{"formula": "HfTaSSe3", "sg": "Cm", "xc": "rev-vdW-DF2", "remark": "doubtful: it includes the strain energy of another functional's geometry", "E_f [eV/atom]": -1.18}
{"formula": "CdZn2Se3", "sg": "P3m1", "case": "Te at the Se position (TeSe) (next to 4 Zn), 1 of 12 replaced", "xc": "PBE0", "computed largest eigenvalue gap in the neighborhood of the Fermi level [eV]": 2.409, "computed energy gap between occupied and unoccupied states [eV]": 2.409}
{"formula": "LaYO3", "sg": "P-3m1", "case": "(11-20) surface, 3.8 Å film", "xc": "HSE06@PBE", "IP [eV]": 5.52}
{"formula": "RuCoAl4", "sg": "R-3m", "case": "Ge at the Al position (GeAl) (4-fold site), 6.25% Ge doping", "xc": "DFT-PBE", "cell length a [Å]": 4.037, "lattice parameter c [Å]": 20.31, "average of the 4 shortest interatomic distances from the doping site [Å]": 2.406, "volume change per atom [%]": -0.215}
{"formula": "Al3PAs2", "sg": "I-4m2", "case": "(100) face, 6.0 Å slab", "xc": "DFT (r2SCAN)", "IP [eV]": 5.64}
{"formula": "Nb2V2CN3", "sg": "Cm", "case": "(010) face, 6.1 Å slab", "xc": "revPBE", "work function [eV]": 3.41}
{"formula": "FeAl", "sg": "Pm-3m", "case": "(110) face, 8.3 Å slab", "xc": "CHGNet 0.3.0 (machine-learned potential)", "surface energy γ [J/m^2]": 1.24}
{"formula": "LiBeAs", "sg": "P4/nmm", "case": "(100) face, 9.4 Å slab", "xc": "DFT-PBEsol", "electron affinity χ [eV]": 3.21}
{"formula": "In2Ga2AlAs5", "sg": "R3m", "case": "(11-20) face, 6.3 Å slab", "xc": "DFT (LDA)", "remark": "doubtful: it includes the strain energy of another functional's geometry", "surface energy γ [J/m^2]": 0.76}
{"formula": "Al2NP", "sg": "P3m1", "case": "(11-20) surface, 10.5 Å film", "xc": "PET-OMat-S (machine-learned potential)", "surface energy γ [J/m^2]": 0.22}
{"formula": "Mg2Ag", "sg": "I4/mmm", "case": "Sn at the Mg position (SnMg), 1 of 18 replaced", "xc": "DFT-PBEsol", "remark": "doubtful", "energy of substitution [eV]": 0.20}
{"formula": "RbKBrI", "sg": "P4/mmm", "case": "(110) face, 10.6 Å slab", "xc": "HSE03", "IP [eV]": 6.36}
{"formula": "WVS4", "sg": "P-6m2", "xc": "DFT-PBE", "density of states within about 0.4 eV of the Fermi energy [states/eV per atom]": 0.295, "spin polarization near the Fermi level [%]": -19.52, "highest spin magnetic moment among all atomic sites [μ_B]": 0.656}
{"formula": "CdZn2STe2", "sg": "Cm", "case": "neutral S monovacancy (VS), periodic cell with 36 atoms", "xc": "DFT (r2SCAN)", "average outward displacement of the defect's nearest neighbors [Å]": -0.005, "maximum host-atom displacement [Å]": 0.879}
{"formula": "B2 FeRh", "case": "(110) face, 12.6 Å slab", "xc": "PET-OMat-S (machine-learned potential)", "surface energy γ [J/m^2]": 1.92}
{"formula": "Ti3AlC2", "sg": "P63/mmc", "case": "Si substituting for C, 1 in 16", "xc": "RPBE", "density of states within about 0.4 eV of the Fermi energy [states/eV per atom]": 0.345}
{"formula": "ilmenite-type LiTaO3", "sg": "R-3", "xc": "DFT-PBE", "cell volume per atom [Å³ per atom]": 11.5, "measured": "LiTaO3 (R3c): volume 10.56 Å³/atom (diffraction)"}
{"formula": "Ti5Te2Se2", "sg": "C2/m", "case": "(110) face, 10.0 Å slab", "xc": "DFT-PBEsol", "work function [eV]": 3.59}
{"formula": "zinc blende MgSe", "sg": "F-43m", "case": "(110) face, 12.6 Å slab", "xc": "DFT-PBEsol", "IP [eV]": 6.31}
{"formula": "MoPb2", "sg": "P6422", "xc": "MACE-MPA-0 (machine-learned potential)", "remark": "without LO-TO splitting", "ω_max(Γ) [1/cm]": 130}
{"formula": "YAl2InN4", "sg": "Cmmm", "xc": "DFT-PBE", "cell volume per atom [Å³ per atom]": 11.6}
{"formula": "Ta2O5", "sg": "Pbam", "xc": "DFT (r2SCAN)", "cell volume per atom [Å³ per atom]": 17.3, "measured": "Ta2O5 (Pmmm): volume 12.73 Å³/atom (diffraction)"}
{"formula": "InGaAsSb", "sg": "R3m", "case": "neutral Sb vacancy, 28-atom cell", "xc": "B3LYP", "computed largest eigenvalue gap in the neighborhood of the Fermi level [eV]": 0.617, "computed energy gap between occupied and unoccupied states [eV]": 0.491, "highest spin magnetic moment among all atomic sites [μ_B]": 0.050}
{"formula": "HfZrO4", "sg": "Pc", "xc": "DFT-PBEsol", "min. internuclear distance [Å]": 2.030}